First-principles data

Within HSEsol, tetragonal ordered In<sub>0.5</sub>Ga<sub>0.25</sub>Sc<sub>0.25</sub>N [I-4] is found to have a calculated band gap of 2.42 eV.
trigonal SnSi<sub>2</sub>Ge<sub>3</sub> [P3m1] was studied in HSE06, where its calculated band gap equals 0.51 eV.
Within r²SCAN, a (110)-oriented slab of BSb (ca. 8 Å thick) is found to have a calculated band gap of 0.43 eV.
The (110) facet of tetragonal strontium copper antimonide SrCu<sub>2</sub>Sb<sub>2</sub> [P4/nmm] (9.0 Å thick film) was studied in r²SCAN, where its calculated band gap equals 0.00 eV. In the lab, bulk SrCu2Sb2 (P4/nmm) shows a band gap of 0 eV (a metal, no gap).
Within GGA-PBEsol, the (100) facet of tetragonal ordered PbS<sub>0.5</sub>Se<sub>0.5</sub> [P4/nmm] (4.3 Å thick film) is found to have a calculated band gap of 1.58 eV. Experimentally, bulk PbS0.5Se0.5 (alloy, Fm-3m) has a band gap of 0.33 eV (300 K).
Within revPBE+D3(BJ), a (0001)-oriented slab of Si<sub>3</sub>N<sub>4</sub> (ca. 7 Å thick) is found to have a calculated band gap of 1.78 eV.
Within revTPSS, the (11-20) facet of trigonal indium gallium aluminum antimonide InGaAlSb<sub>3</sub> [P3m1] (8.9 Å thick film) is found to have a calculated band gap of 0.71 eV.
rhombohedral ordered ZnSn<sub>0.5</sub>Ge<sub>0.5</sub>O<sub>3</sub> [R3] was studied in HSE06@PBE, where its calculated band gap equals 3.31 eV.
Within HSEsol, the (010) facet of marcasite-type FeSe<sub>2</sub> [Pnnm] (11.6 Å thick film) (remark: doubtful) is found to have a calculated band gap of 0.80 eV. Experiment gives bulk FeSe2 (orthorhombic, Pnnm) a band gap of 1.0 eV.
Within r²SCAN, the (010) surface of CoNiB [Ima2] (9.8 Å film) is found to have a calculated band gap of 0.00 eV.
The (100) facet of orthorhombic titanium molybdenum ruthenium nitride TiMo<sub>2</sub>RuN<sub>2</sub> [Imm2] (8.3 Å thick film) was studied in r2SCAN+rVV10, where its calculated band gap equals 0.00 eV.
zinc-blende InP [F-43m] was studied in HSE06@PBE, where its calculated band gap equals 1.36 eV. In experiments on it, the band gap is 1.42 eV.
The (100) facet of tetragonal lead bromide PbBr<sub>2</sub> [P4<sub>2</sub>/mnm] (14.1 Å thick film) was studied in HSE06@PBE (remark: doubtful: the step to a band edge, which was taken from another method's bands, may not hold here), where its calculated band gap equals 3.54 eV. Measurements on bulk PbBr2 (Pnma) find an optical gap of 3.93 eV (8 K, two-photon excitation spectroscopy).
tetragonal ordered Hg<sub>0.5</sub>Zn<sub>0.25</sub>Cd<sub>0.25</sub>Te [I-42m] was studied in HSE06, where its calculated band gap equals 0.73 eV.
Within HSE06@PBE, the (010) facet of monoclinic ordered In<sub>0.6</sub>Al<sub>0.4</sub>P<sub>0.4</sub>As<sub>0.6</sub> [Cm] (6.2 Å thick film) is found to have a calculated band gap of 1.24 eV.
TiTa2N3 [I4/mmm] was studied in r²SCAN, where its calculated band gap equals 0.00 eV.
The (100) facet of orthorhombic ordered CrP<sub>0.5</sub>As<sub>0.5</sub> [Pmn2<sub>1</sub>] (6.2 Å thick film) was studied in GGA-PBEsol (remark: doubtful), where its calculated band gap equals 0.00 eV.
The (100) facet of alpha-WSi<sub>2</sub> (6.5 Å thick film) was studied in GGA-PBE, where its calculated band gap equals 0.00 eV. In experiments on WSi2 (hexagonal, P6222), the band gap is 0.4 eV (film, resistivity vs temperature).
A sheet of SnGeSSe [P21/m] (1 layer) was studied in GLLB-SC, where its calculated band gap equals 1.70 eV.
Within PBE+D3(BJ), AlIn2GaTeSe3 [Cm] is found to have a calculated band gap of 0.66 eV.
A (001)-oriented slab of silver chloride AgCl (ca. 11 Å thick) was studied in r2SCAN+D4, where its calculated band gap equals 1.55 eV.
monoclinic HfGeO<sub>4</sub> [C2/m] was studied in HSE06@PBE, where its calculated band gap equals 5.31 eV.
Within GGA-PBE, the (100) facet of tetragonal SnPb<sub>2</sub>CGe<sub>2</sub> [I-4m2] (8.3 Å thick film) is found to have a calculated band gap of 0.00 eV.
The (110) surface of GeSiO4 [I41md] (4.3 Å film) was studied in LDA, where its calculated band gap equals 3.12 eV.
Within HSE06, the (11-20) facet of wurtzite InAs [P6<sub>3</sub>mc] (12.9 Å thick film) is found to have a calculated band gap of 1.37 eV. Experiment gives InAs (wurtzite, P63mc) a band gap of 0.44 eV (nanostructure, 300 K, polarized photocurrent spectroscopy).
Within HSE06@PBE, the (100) facet of rutile GeO<sub>2</sub> (6.7 Å thick film) is found to have a calculated band gap of 3.81 eV. Experiment gives bulk GeO2 (rutile, P42/mnm) a band gap of 4.6 eV.
The (10-11) facet of ilmenite CdTiO<sub>3</sub> (4.3 Å thick film) was studied in r²SCAN, where its calculated band gap equals 2.73 eV. In the lab, CdTiO3 (R-3) shows a band gap of 3.98 eV (film, 125.07 nm, UV-Vis transmission).
monoclinic ordered Ta<sub>0.75</sub>Nb<sub>0.25</sub>NO [Cm] was studied in HSE06@PBE, where its calculated band gap equals 3.43 eV.
The (101) facet of tetragonal ordered Na<sub>2</sub>S<sub>0.5</sub>Se<sub>0.5</sub> [P4/mmm] (11.5 Å thick film) was studied in GGA-PBEsol, where its calculated band gap equals 2.20 eV.
The (100) surface of HfZrO4 [P21] (5.0 Å film) was studied in GGA-PBEsol, where its calculated band gap equals 3.52 eV.
The (0001) facet of corundum-type In<sub>2</sub>O<sub>3</sub> [R-3c] (4.9 Å thick film) was studied in AM05, where its calculated band gap equals 1.35 eV. In the lab, bulk In2O3 (corundum type, R-3c) shows a band gap of 3.0 eV (approximate).
Within PBE+SOC, Ru is found to have a calculated band gap of 0.00 eV. As measured, Ru (P63/mmc) has a band gap of 0 eV (a metal, no gap).